Calculated properties

We ran PET-OMat-S (machine-learned potential) on RuNi5Cu2Al8 (Cmmm) and found that its volume per atom is 12.5 Å3/atom.
We ran PET-OMAD-S (machine-learned potential) on ordered W0.6Mo0.4 (Fmmm) and found that its volume per atom is 15.6 Å3/atom.
When BaTiSe3 (Amm2) is calculated with r2SCAN, the volume per atom is 26.6 Å3/atom.
We ran PBE+D3(BJ) on B1 KI and found that its volume per atom is 42.9 Å3/atom. Experimentally, KI (Fm-3m) has a volume of 43.78 Å³/atom (diffraction).
When beta-tin Ge (I41/amd) is calculated with PBEsol, the volume per atom is 18.4 Å3/atom. In the lab, Ge (Fd-3m) shows a volume of 22.63 Å³/atom (diffraction).
We ran r2SCAN on Nb3AsP2 (C2) ((001) biaxial strain, ε = -0.8%) and found that its volume per atom is 16.3 Å3/atom.
When SrCaCu2Sb2 (P-3m1) (-2% uniaxial deformation along [0001]) is calculated with PBE, the volume per atom is 24.8 Å3/atom.
We ran SevenNet-0 (machine-learned potential) on HfZrN2 (P-3m1) and found that its volume per atom is 12.0 Å3/atom.
When CoCuAl2 (P4/mmm) is calculated with SevenNet-l3i5 (machine-learned potential) (remark: doubtful: it relaxed to a cell whose proportions differ from the given one's by over 8%), the volume per atom is 12.8 Å3/atom.
We ran GFN1-xTB (tight binding) on AlB7N8 (Imm2) (remark: doubtful: it relaxed to a cell whose proportions differ from the given one's by over 8%) and found that its volume per atom is 10.8 Å3/atom.
When TiPtSi (F222) is calculated with PBE, the volume per atom is 15.3 Å3/atom.
When Mn3S4 (Fd-3m) ((111) biaxial strain, ε = +2.4%) is calculated with MACE-MPA-0 (machine-learned potential), the volume per atom is 17.8 Å3/atom.